Calculations on a 2D form of Ga2SeS (R3m) (2 layers) with SevenNet-0+D3(BJ) (machine-learned potential) yield a cleavage energy of 0.3 J/m².

With r2SCAN+D3(BJ), we obtain for a 2D form of ZrSSe (C2/m) (2 layers) a mean distance to the nearest neighbour of 2.598 Å, a height between the outermost atoms of 9.252 Å and a mean spacing of the layers of 6.061 Å.

Calculations on a 2D form of Mo2SeTe3 (Pmn2_1) (1 layer) with vdW-DF-C09 (remark: doubtful) yield an electron affinity of 3.7 eV.

When Fe0.5Ni0.5 (alloy, Fm-3m) is measured, the saturation moment per atom is 1.69 μB (experimental value quoted from Swartzendruber et al.). Calculations on L10 NiFe with RPBE yield a magnetic moment of 1.6 μB per atom.

With PBE, we obtain for the (010) surface of barium gallium arsenide (BaGa2As2) (P2_1/c) (10.1 Å film) a calculated smallest direct gap of 0.805 eV.

When WMoS4 (alloy, P63/mmc) is measured, the band gap is 2.2 eV (1 layer, 300 K, scanning tunnelling spectroscopy). Calculations on a sheet of WMoS4 (Pm) (2 layers) with LDA yield a calculated band gap of 1.1 eV.

With vdW-DF-cx, we obtain for the (101) surface of Zr-Cu-Hg compound Zr4CuHg (P4/mmm) (6.2 Å film) a density of states within about 0.2 eV of the Fermi level of 1.399 states/eV per atom.

Calculations on a neutral missing As atom (v_As) in strontium cobalt arsenide (SrCo2As2) (I4/mmm) (25-atom cell) with PBEsol yield a mean outward shift of the defect site's first shell of neighbours of -0.013 Å and a largest shift of a host atom of 0.091 Å.

Calculations on the (101) surface of zirconium silicide (Zr2Si) (I4/mcm) (6.2 Å film) with LDA yield a work function of 3.1 eV.

Calculations on a (11-20) film of InBP2 (about 7 Å thick (on the ordered crystal's own axes), with Sb for the outermost P) with PBE yield a mean distance to the nearest neighbour of 2.158 Å, a height between the outermost atoms of 7.301 Å and a distance from a replaced site to the nearest atom of the rest of the film of 2.275 Å.

Calculations on the (010) surface of gallium aluminum phosphide (Ga2AlP3) (Imm2) (11.7 Å film) with PBE+D3(BJ) yield an electron affinity of 4.3 eV.

With PBE0@PBE, we obtain for the (010) surface of Ga2AlP2As (Imm2) (3.9 Å film) a calculated band gap of 3.4 eV.

As measured, undoped ScPb2NbO6 (alloy, Pm-3m) has a band gap of 3.2 eV (optical absorption edge). With PBE0, we obtain for a neutral missing O atom (v_O) (next to 2 Sc) in scandium lead niobium oxide (ScPb2NbO6) (Amm2) (30-atom cell) (remark: doubtful) a calculated widest gap near the Fermi level of 2.319 eV.

Calculations on the (010) surface of YSc2In2N5 (Imm2) (9.4 Å film) with PBE yield an electron affinity of 2.6 eV.

Calculations on a neutral Se antisite on the S site (Se_S) (next to 3 Zn) in Pb6Zn2S3Se5 (Pm) (32-atom cell) with HSE06@PBE yield a calculated widest gap near the Fermi level of 1.096 eV and a calculated gap between filled and empty levels of 1.096 eV.

With MACE-MPA-0 (machine-learned potential), we obtain for the (110) surface of hawleyite (CdS) (8.4 Å film) a surface energy of 0.3 J/m².

Calculations on a (001) film of LiAg (about 9 Å thick, with Zn for the outermost Ag) with PBE (remark: doubtful) yield a density of states within about 0.2 eV of the Fermi level of 0.498 states/eV per atom.

Calculations on the La-Bi-Pb compound LaBi2Pb (P4/mmm) with LDA yield a bulk modulus of 60 GPa.

With PBE, we obtain for Ga at the Si position (Ga_Si) (site 2 of 2) in NiSi3P4 (Fmm2) (under +0.75% of biaxial strain in the (110) plane, 1 in 12) (remark: doubtful: it includes the strain energy of another functional's geometry) a substitution energy of 0.0 eV.

With PBE, we obtain for the (100) surface of MgZn4S5 (I-4) (8.6 Å film) an electron affinity of 4.2 eV.

With PBE+D3(BJ), we obtain for the (11-20) surface of Mg2AsI (R3m) (8.8 Å film) an ionization energy of 5.2 eV.

With HSEsol, we obtain for a 2D form of GeS a calculated band gap of 1.8 eV.

Experiment gives PbTiO3 (P4mm) an electronic permittivity of 6.25. Experiment gives PbTiO3 (tetragonal, P4mm) a refractive index of 2.75 (at 589 nm). Calculations on lead titanium oxide (PbTiO3) (R3m) with PBEsol yield a mean electronic relative permittivity of 7.634, a long-wavelength refractive index (mean over directions) of 2.763 and a birefringence (extraordinary less ordinary index) of -0.155.

With PBEsol, we obtain for aluminum indium gallium oxide (Al2InGaO6) (R3) a formation energy of -2.4 eV per atom.